Calculated properties

Q: What does MACE-MPA-0 (machine-learned potential) give for Mg4MoTeO10 (space group Amm2) (remark: doubtful: the cell and its end members may not have kept one structure)?
A: The energy of mixing from Mg2TeO5 and Mg2MoO5 in the Cmcm structure is 9.394 meV/atom.

Task: estimate the r²SCAN+D3(BJ) result for orthorhombic SiS2.
Answer: lattice constant a 5.489 Å, lattice constant b 9.575 Å, lattice constant c 5.512 Å, density 2.114 g/cm³, mean distance to the nearest neighbour 2.128 Å and mean distance from S to its 2 nearest neighbours 2.128 Å
As measured, it has a = 5.564 Å (structure determination, on the paper's own axes) and a density of 2.04 g/cm³ (orthorhombic).

Task: estimate the PET-MAD-S 1.6 (machine-learned potential) result for Cd2SnGeP4 (space group I-4).
Answer: formation energy -0.17 eV/atom

Q: What does DFT-LDA give for La2YO3 (space group No. 164) (-1.2% isotropic strain within the (0001) plane)?
A: The density of states within about 0.2 eV of the Fermi level is 0.448 states/eV per atom, the energy relative to the unstrained cell is 2.833 meV/atom and the mean in-plane stress, positive in tension is -2.351 GPa.

Task: estimate the r²SCAN result for Ti3ZnCu2Ga6 (space group No. 12).
Answer: formation energy -0.42 eV/atom

Task: estimate the GGA-PBEsol result for PbCd3Se2S2 (space group No. 5) (+4.5% [001]/[010] shear strain).
Answer: computed band gap 1.37 eV

Task: estimate the SevenNet-0+D3(BJ) (machine-learned potential) result for In2AlN3 (space group P3m1) (-1.5% uniaxial strain along [0001]).
Answer: volume 13.8 Å³/atom

Q: What does r²SCAN give for Nb5Ni (space group No. 65) (under an applied pressure of 10 GPa)?
A: The lattice constant a is 4.490 Å, the lattice constant b is 13.11 Å, the lattice constant c is 3.249 Å, the density is 9.084 g/cm³, the mean distance to the nearest neighbour is 2.679 Å and the shortest distance from Ni to its first shell of neighbours is 2.678 Å.

Task: estimate the r²SCAN result for WMoRhPt (space group No. 47).
Answer: volume 14.9 Å³/atom

Task: estimate the HSE result for ScAu4 (space group No. 87) (uniaxial strain ∥ [110]: +2.4%).
Answer: volume 17.9 Å³/atom

Q: What does M08-SO give for Sr2Bi2O7 (space group No. 74) (+0.5% isotropic strain within the (010) plane)?
A: The computed smallest direct gap is 4.231 eV.

Task: estimate the rVV10 result for CdPSeS2 (space group No. 12).
Answer: lowest optical phonon at the zone centre (negative if imaginary) 13.59 cm⁻¹